{"formula": "silver ditungstate", "sg": "P-1", "xc": "DFT-HSE06", "average volume per atom [Å³ per atom]": 14.9, "experiment": "volume = 13.88 Å³/atom (diffraction)"}
{"formula": "CaCu6Ge2", "sg": "R-3m", "case": "(0001) surface", "xc": "DFT-r2SCAN", "γ_surf [J/m²]": 1.02}
{"formula": "La2MgNiO6", "sg": "R-3", "case": "(11-20) surface, spin-paired calculation", "xc": "r²SCAN+U", "γ_surf [J/m²]": 1.39}
{"formula": "Y2GaAs", "sg": "Cmcm", "xc": "phonons alone in r²SCAN, at 300 K", "electronic mean free path ℓ at T = 300 K from r²SCAN, with any spin–orbit coupling correction included [nm]": 8.6, "ρph(300 K) [μΩ cm]": 38.89}
{"formula": "Ta3Mn2", "sg": "P4/mmm", "xc": "DFT-r2SCAN", "average volume per atom [Å³ per atom]": 14.9}
{"formula": "BaZnAsF", "sg": "P4/nmm", "case": "temperature: 480", "xc": "Boltzmann equation in r²SCAN", "κl,avg (480 K, phonon BTE, r2SCAN) [W/m·K]": 2.53, "lowest principal lattice thermal conductivity at 480 K from the phonon Boltzmann equation with r2SCAN force constants [W/m·K]": 1.95, "lattice thermal conductivity anisotropy ratio κ_max/κ_min at 480 K (BTE, r2SCAN)": 1.45, "r2SCAN BTE mode-averaged phonon linewidth normalized by frequency at 480 K [%]": 4.05, "r2SCAN BTE coherent share of κ_lat at 480 K [%]": 6.51}
{"formula": "Hf3Ta2B6", "sg": "Cmmm", "xc": "DFT-r2SCAN", "calculated band gap Eg [eV]": 0.00}
{"formula": "Mg2Si2As3P", "sg": "C2", "xc": "r²SCAN, quasi-harmonic to first order", "direction-averaged linear expansion coefficient αL(300 K) computed with the r2SCAN functional [ppm/°C]": 4.7, "mean αL (r²SCAN, 300–1000 K) [ppm/°C]": 5.6, "average Grüneisen parameter at 300 K (r2SCAN)": 0.59, "isochoric temperature derivative of pressure at 300 K from r2SCAN [MPa/K]": 0.94}
{"formula": "TlMn2Se4", "sg": "P2/m", "xc": "DFT-r2SCAN", "average volume per atom [Å³ per atom]": 25.9}
{"formula": "Mg2In2Se5", "sg": "P-3m1", "xc": "r²SCAN's bands fitted to HSE06's (with spin-orbit coupling)", "band gap used in the calculation (HSE06 with spin-orbit coupling) [eV]": 1.32}
{"formula": "La2AlTe", "sg": "Cmcm", "xc": "DFT-r2SCAN", "remark": "the magnetic order is undecided", "maximum local moment m_max [Bohr magnetons]": 0.06, "magnetisation μ0M [T]": 0.02, "modulus of the electron spin polarization P(EF) [%]": 10}
{"formula": "stannite Cu2HgGeTe4", "case": "temperature: 300", "xc": "Boltzmann equation in the hybrid HSE06", "mean relative phonon linewidth at 300 K (HSE06) [%]": 2.5, "fraction of the lattice thermal conductivity due to wave-like tunneling at 300 K with the HSE06 hybrid functional [%]": 2.82}
{"formula": "LuInO3", "sg": "R-3", "case": "(01-12) surface", "xc": "DFT-r2SCAN", "E_vac − E_VBM [eV]": 5.44}
{"formula": "orthorhombic perovskite barium titanate", "case": "(031) surface", "xc": "DFT-r2SCAN", "γ_surf [J/m²]": 1.19}
{"formula": "Sc2SiSe", "sg": "Cmcm", "xc": "DFT-r2SCAN", "average volume per atom [Å³ per atom]": 19.2}
{"formula": "SrTb2O4", "sg": "Pnma", "xc": "DFT-r2SCAN", "B0 [GPa]": 117}
{"formula": "Sr2Ag5Ga5", "sg": "Pmmm", "xc": "linear response in r²SCAN", "λep": 0.65}
{"formula": "Nb3Si", "sg": "I-4", "xc": "DFT-r2SCAN", "ρ [g/cc]": 7.48, "E_compound − E_competing phases [meV atom⁻¹]": 47, "cohesive energy Ec [eV/atom]": 6.44, "DOS(EF) [per eV per atom]": 0.69, "experiment": "Nb3Si (hexagonal): density = 7.8 g/cm³"}
{"formula": "IrGeAs", "sg": "P2_1/c", "case": "(10-1) surface", "xc": "DFT-r2SCAN", "electron work function [eV]": 4.91}
{"formula": "Cd4BeSe5", "sg": "I-4", "xc": "DFT-r2SCAN", "magnetization M [μ_B/atom]": 0.00}
{"formula": "KSr8", "sg": "I4/mmm", "xc": "DFT-r2SCAN", "B0 [GPa]": 11}
{"formula": "CsCl-type LaIn", "sg": "Pm-3m", "xc": "DFT-r2SCAN", "calculated band gap Eg [eV]": 0.00}
{"formula": "Fe5Ge", "sg": "P-3m1", "xc": "DFT-r2SCAN", "ρ [g/cc]": 8.16, "E_compound − E_competing phases [meV atom⁻¹]": 8, "cohesive energy Ec [eV/atom]": 4.59, "DOS(EF) [per eV per atom]": 0.60}
{"formula": "Nb3GeC", "sg": "Cmcm", "xc": "DFT-r2SCAN", "formation energy from the elements [eV/atom]": -0.64}